Computed values

| Formula | Space group | measured | Functional | Result |
|---|---|---|---|---|
| perovskite GdScO3 | - | a = 5.745, b = 7.931, c = 5.481 Å (orthorhombic perovskite, Pnma setting, powder X-ray diffraction, on the paper's own axes) | r2SCAN0 | length of lattice vector a 5.730 Å; cell parameter along the b axis 7.914 Å; unit cell dimension c 5.464 Å |
| orthorhombic ZnSb | Pbca | a = 6.162 Å (orthorhombic ZnSb, single crystal, 9 K, single-crystal XRD, on the paper's own axes) | r2SCAN+rVV10 | length of lattice vector a 6.186 Å; cell parameter along the b axis 7.690 Å; unit cell dimension c 8.087 Å |
| perovskite CaSnO3 | - | a = 3.93 Å (perovskite, cubic perovskite cell, on the paper's own axes) | revPBE | length of lattice vector a 5.783 Å; cell parameter along the b axis 8.052 Å; unit cell dimension c 5.617 Å |
| Cs2AgSbCl6 double perovskite | - | a = 10.713 Å (powder X-ray diffraction) | PBE0 | length of lattice vector a 10.792 Å |
| zinc-blende AlN | - | a = 4.38 Å (zincblende, metastable polytype) | revTPSS | length of lattice vector a 4.384 Å |
| InSb | - | a = 6.48 Å (300 K) | r2SCAN+D3 | length of lattice vector a 6.522 Å |
| CeS | Fm-3m | a = 5.78 Å (NaCl type) | optB86b-vdW | length of lattice vector a 5.655 Å |
| RbClO3 | R3m | a = 6.092, c = 8.173 Å (KBrO3 type) | rVV10 | length of lattice vector a 6.041 Å; unit cell dimension c 8.093 Å |
| NbFeSb | F-43m | a = 5.95 Å (half-Heusler, ceramic) | HSE06+D3 | length of lattice vector a 5.803 Å |
| monoclinic GaTe | - | a = 17.404, b = 4.077, c = 10.456 Å (on the paper's own axes) | r²SCAN | length of lattice vector a 18.227 Å; cell parameter along the b axis 4.102 Å; unit cell dimension c 10.822 Å; unit cell parameter beta 107.51 degrees |
| SrAuSi3 | I4mm | a = 4.409, c = 9.947 Å | SCAN | length of lattice vector a 4.389 Å; unit cell dimension c 9.811 Å |
| RbSc(SeO3)2 | P63mc | a = 5.593, c = 12.233 Å (298 K, diffraction) | PBE | length of lattice vector a 5.673 Å; unit cell dimension c 12.808 Å |